Calculated properties

r2SCAN meta-GGA gives a (101̄4) slab of trigonal Ti₂Fe₄O₉ (space group P3̄) a work function of 4.99 eV.
B3LYP predicts that LiBa7W8O32 (space group I-4) has a largest atomic moment of 0.12 μB and a magnetisation of 0.01 T.
r²SCAN, against HSE06's band edges predicts that Co in an interstitial position in 2H-zinc sulphide has a defect's donor level, below the conduction-band bottom of 0.60 eV, a defect's acceptor level, above the valence-band top of 3.41 eV and a defect's deepest level, from the nearer band edge of 0.60 eV.
r2SCAN meta-GGA gives trigonal AlGa₂Fe₆ (space group P3̄m1) a formation energy of -0.16 eV per atom.
r²SCAN+rVV10 gives Ba3CaNb2O9 (space group P-3m1) a magnetic moment of 0.00 μB per atom.
HSE06 hybrid DFT predicts that orthorhombic AlZnAsS (space group Pmn2₁) has a calculated band gap of 2.49 eV.
HSE06 hybrid DFT predicts that orthorhombic AlZnPS (space group Pca2₁) has a calculated band gap of 3.41 eV.
HSE06 hybrid DFT predicts that monoclinic GaLaSe₂ (space group Pm) has a calculated least direct gap of 1.74 eV and a calculated band gap with spin-orbit coupling of 0.96 eV.
r²SCAN+rVV10 gives cubic InGd₃N (space group Pm3̄m) a volume of 22.9 Å³ per atom. In experiments on it, the volume is 23.00 Å³/atom (diffraction).
r2SCAN meta-GGA predicts that a (113̄) slab of monoclinic Re₂TaTi₆ (space group C2/m) has a work function of 4.50 eV.
r2SCAN meta-GGA gives a neutral Tb-site vacancy in tetragonal Be₂Pt₂Tb (space group I4/mmm) (Tb-rich) a formation energy of 4.30 eV.
r2SCAN meta-GGA gives a (120) slab of orthorhombic ZrHfN (space group Pmn2₁) a surface energy of 2.48 J/m².
G₀W₀@r²SCAN (with r²SCAN's spin-orbit coupling added) gives tetragonal SnMg₂SiAs₄ (space group I4̄) a calculated least direct gap by G0W0 with spin-orbit coupling of 2.05 eV and a calculated excess of the least direct gap over the band gap by G0W0 with spin-orbit coupling of 0.00 eV.
the study of adsorption in HSE06 (starting from r²SCAN's structures) predicts that a (101̄1) slab of AlB2-type niobium diboride has an adsorption energy of H by HSE06 of -0.28 eV.
r2SCAN meta-GGA predicts that orthorhombic gallium(II) selenide (space group Pnnm) has a bulk modulus of 38 GPa. Measurements on GaSe (P-6m2) find a bulk modulus of 28.6 GPa (the Reuss average, which is a lower bound, from measured elastic constants).
r2SCAN meta-GGA predicts that the (010) surface of HfNb2Re (space group Immm) has a work function of 4.55 eV.